DFT results

Formula, Space group, System, Method, Calculated E_gap [eV], lab value
TlYSe2, #160, -, HSE06, 1.57, -
alpha-Na3PO4, -, ISPIN = 1, r²SCAN, 5.08, -
BaPd2S4, #11, -, HSE06, 1.76, -
HfCrSi, #62, -, r²SCAN, 0.00, -
Ca7Mg5Te4O24, #81, -, HSE06, 5.07, -
PbThI6, #149, -, HSE06, 3.85, -
Mg2Hg2Al, #143, ISPIN = 1, r²SCAN, 0.00, -
BaSrHf2O6, Imm2, -, r²SCAN, 4.48, -
RbKNa2O2, Pmma, -, HSE06, 3.69, -
Nb6SnBi, #200, -, PBEsol, 0.00, -
Li4CdSb2, Pmn21, -, HSE06, 1.30, -
γ-SnF2, P41212, -, HSE06, 4.17, -
NaAgBr2, #123, -, HSE06, 2.35, -
Rb2CdO2, #60, -, HSE06, 2.68, -
Li2Ge2Br3Cl3, #146, -, HSE06, 4.37, -
Nb3O7F, #35, -, r²SCAN, 2.44, "Nb3O7F (Cmmm): band gap 3.39 eV (powder, UV-Vis diffuse reflectance)"
Ca2Ge3Te5, #8, -, r²SCAN, 1.03, -
TaFeP, #216, -, HSE06, 1.57, -
Ba2PdTe, #166, -, HSE06, 1.10, -
Pb2ZnTeO6, Fm-3m, -, HSE06, 2.86, -
HgTl2Sb, #129, -, r²SCAN, 0.00, -
SrPb2Sb2, #164, -, HSE06, 0.15, -
Cd3(BO3)2, #167, start: r²SCAN, GW (G0W0 from r2SCAN), 3.93, -
CH2N2, #43, -, HSE06, 7.01, -